First-principles data

When L12 LaSn3 [Pm-3m] is calculated with r2SCAN, at 300 K with vibrations, the volume at 300 K with vibrations by r2SCAN is 28.18 Å³ per atom. Experimentally, it has a volume of 27.17 Å³/atom (diffraction).